Simulation summary

Calculations on Nb2O3Se in P3m1 (-3% biaxial strain in the (0001) plane) with PBE+D2 yield a density of electronic states g(E) within roughly 0.2 eV on either side of the Fermi level of 1.114 states/eV per atom.
With GGA-PBE, we obtain for γ′-tetranickel nitride a density of electronic states g(E) within roughly 0.2 eV on either side of the Fermi level of 1.522 states/eV per atom, a spin polarisation of the electronic states near the Fermi level of -44.70 % and a maximum atom-resolved spin moment of 0.658 Bohr magnetons.
Calculations on MnCoGeSi in P21 (+2% biaxial strain in the (001) plane, other dimensions held) with GGA-PBEsol yield a density of electronic states g(E) within roughly 0.2 eV on either side of the Fermi level of 0.775 states/eV per atom and a spin polarisation of the electronic states near the Fermi level of -35.77 %.
With GGA-PBE, we obtain for CsCl-type ruthenium aluminide a density of electronic states g(E) within roughly 0.2 eV on either side of the Fermi level of 0.800 states/eV per atom, a Fermi velocity averaged over the Fermi surface of 5.504 10⁵ m/s, a G_Hill of 107.2 GPa, a Hill-averaged Young's modulus of 273.9 GPa, a c11 of 317.9 GPa and a c12 of 148.3 GPa. As measured, it has a shear modulus of 106 GPa (polycrystal, experimental column of Table 8) and a Young's modulus of 271 GPa (polycrystal, experimental column of Table 8).
With RPBE, we obtain for a sheet of VSSe (on the lattice of TiSSe) (remark: doubtful) a density of electronic states g(E) within roughly 0.2 eV on either side of the Fermi level of 0.511 states/eV per atom and a spin polarisation of the electronic states near the Fermi level of 86.67 %.
Calculations on CrTiPb₂O₆ in No. 123 with PBE+rVV10L yield a density of electronic states g(E) within roughly 0.2 eV on either side of the Fermi level of 0.290 states/eV per atom, a spin polarisation of the electronic states near the Fermi level of 99.86 % and a maximum atom-resolved spin moment of 1.901 Bohr magnetons.
With GGA-PBEsol, we obtain for In₃TlSb₂Bi₂ in No. 8 (remark: doubtful) a density of electronic states g(E) within roughly 0.2 eV on either side of the Fermi level of 0.076 states/eV per atom.
Calculations on epsilon-NbN in P63/mmc with r²SCAN yield a density of electronic states g(E) within roughly 0.2 eV on either side of the Fermi level of 0.622 states/eV per atom.
With GGA-PBEsol, we obtain for Nb4VC2N3 in Cm (-3% biaxial strain in the (001) plane) a density of electronic states g(E) within roughly 0.2 eV on either side of the Fermi level of 0.460 states/eV per atom, a strain energy of 38.75 meV/atom and a direction-averaged in-plane stress σip (positive for tension) of -20.70 GPa.
Calculations on ZnSiN2 in P-6m2 (at 6 GPa) with PBE+rVV10L yield a density of electronic states g(E) within roughly 0.2 eV on either side of the Fermi level of 0.259 states/eV per atom and a Fermi velocity averaged over the Fermi surface of 5.280 10⁵ m/s.
Calculations on diamond cubic tin with r²SCAN (remark: doubtful) yield a density of electronic states g(E) within roughly 0.2 eV on either side of the Fermi level of 0.042 states/eV per atom.
With PBE+U, we obtain for TmCu2In in Fm-3m a density of electronic states g(E) within roughly 0.2 eV on either side of the Fermi level of 2.272 states/eV per atom, a Fermi velocity averaged over the Fermi surface of 1.360 10⁵ m/s, a spin polarisation of the electronic states near the Fermi level of -80.09 % and a maximum atom-resolved spin moment of 1.476 Bohr magnetons.
With LDA, we obtain for Cr₂FeSe₄ in No. 12 (+3% biaxial strain in the (010) plane) a density of electronic states g(E) within roughly 0.2 eV on either side of the Fermi level of 0.981 states/eV per atom, a strain energy of 17.36 meV/atom and a direction-averaged in-plane stress σip (positive for tension) of 5.493 GPa.
With rev-vdW-DF2, we obtain for Ni₃Pt₂Fe₃ in No. 99 a density of electronic states g(E) within roughly 0.2 eV on either side of the Fermi level of 0.909 states/eV per atom, a spin polarisation of the electronic states near the Fermi level of -45.98 % and a maximum atom-resolved spin moment of 2.850 Bohr magnetons.
With GGA-PBE, we obtain for rock salt cadmium telluride a density of electronic states g(E) within roughly 0.2 eV on either side of the Fermi level of 0.441 states/eV per atom and a Fermi velocity averaged over the Fermi surface of 5.389 10⁵ m/s.
With GGA-PBE, we obtain for CrTi₂N₃ in No. 71 (+4.5% shear strain between [100] and [010]) a density of electronic states g(E) within roughly 0.2 eV on either side of the Fermi level of 0.374 states/eV per atom, a spin polarisation of the electronic states near the Fermi level of -18.99 %, a maximum atom-resolved spin moment of 2.184 Bohr magnetons, a strain energy of 8.638 meV/atom and a shearing stress of 6.572 GPa.
Calculations on Re2S3Te in P3m1 with GGA-PBEsol yield a density of electronic states g(E) within roughly 0.2 eV on either side of the Fermi level of 0.818 states/eV per atom and a maximum atom-resolved spin moment of 0.000 Bohr magnetons.
With GGA-PBEsol, we obtain for V₂O₅ (vanadia) in No. 65 a density of electronic states g(E) within roughly 0.2 eV on either side of the Fermi level of 0.175 states/eV per atom.
Calculations on BaPd2P2 in P4/mmm (on the lattice of BaPd2As2) with WC (remark: doubtful) yield a density of electronic states g(E) within roughly 0.2 eV on either side of the Fermi level of 0.273 states/eV per atom.
With GGA-PBE, we obtain for B1 scandium mononitride (-2% biaxial strain in the (001) plane) a density of electronic states g(E) within roughly 0.2 eV on either side of the Fermi level of 0.028 states/eV per atom, a strain energy of 14.00 meV/atom and a direction-averaged in-plane stress σip (positive for tension) of -10.00 GPa.
Calculations on CoNi3Si4 in R3 (+3% biaxial strain in the (0001) plane, other dimensions held) with GGA-PBE yield a density of electronic states g(E) within roughly 0.2 eV on either side of the Fermi level of 0.382 states/eV per atom, a strain energy of 24.99 meV/atom and a direction-averaged in-plane stress σip (positive for tension) of 11.05 GPa.
Calculations on TiTa4Ru5 in P4/mmm with WC yield a density of electronic states g(E) within roughly 0.2 eV on either side of the Fermi level of 0.901 states/eV per atom.
Calculations on Cu₂Pt in No. 164 (on the lattice of PtNi2) with GGA-PBE yield a density of electronic states g(E) within roughly 0.2 eV on either side of the Fermi level of 0.354 states/eV per atom and a Fermi velocity averaged over the Fermi surface of 8.309 10⁵ m/s.
Calculations on InTl in No. 166 with r²SCAN yield a density of electronic states g(E) within roughly 0.2 eV on either side of the Fermi level of 0.425 states/eV per atom and a Fermi velocity averaged over the Fermi surface of 12.82 10⁵ m/s.
With AM05, we obtain for Al₂CuNi in No. 160 (on the lattice of AgCuAl2) a density of electronic states g(E) within roughly 0.2 eV on either side of the Fermi level of 0.538 states/eV per atom.
Calculations on Cu₂Pb in No. 139 with GGA-PBE yield a density of electronic states g(E) within roughly 0.2 eV on either side of the Fermi level of 0.401 states/eV per atom and a Fermi velocity averaged over the Fermi surface of 9.279 10⁵ m/s.
Calculations on GeSi₂C₂ in No. 160 (at 6 GPa) with GFN1-xTB (tight binding) yield a density of electronic states g(E) within roughly 0.2 eV on either side of the Fermi level of 0.220 states/eV per atom.
With GGA-PBEsol, we obtain for WPCl in No. 187 (at 1 GPa) a density of electronic states g(E) within roughly 0.2 eV on either side of the Fermi level of 0.645 states/eV per atom.
With GGA-PBEsol, we obtain for NbHf₂CN₂ in No. 44 a density of electronic states g(E) within roughly 0.2 eV on either side of the Fermi level of 0.302 states/eV per atom.
Calculations on AlPt in No. 166 with GGA-PBE yield a density of electronic states g(E) within roughly 0.2 eV on either side of the Fermi level of 0.267 states/eV per atom and a Fermi velocity averaged over the Fermi surface of 9.763 10⁵ m/s.
Calculations on Zr₂N in No. 136 (-4.5% biaxial strain in the (001) plane, other dimensions held) with GGA-PBEsol yield a density of electronic states g(E) within roughly 0.2 eV on either side of the Fermi level of 0.545 states/eV per atom, a strain energy of 100.1 meV/atom and a direction-averaged in-plane stress σip (positive for tension) of -24.72 GPa.
Calculations on CdGePSb in No. 160 with GGA-PBE yield a density of electronic states g(E) within roughly 0.2 eV on either side of the Fermi level of 0.520 states/eV per atom and a Fermi velocity averaged over the Fermi surface of 3.581 10⁵ m/s.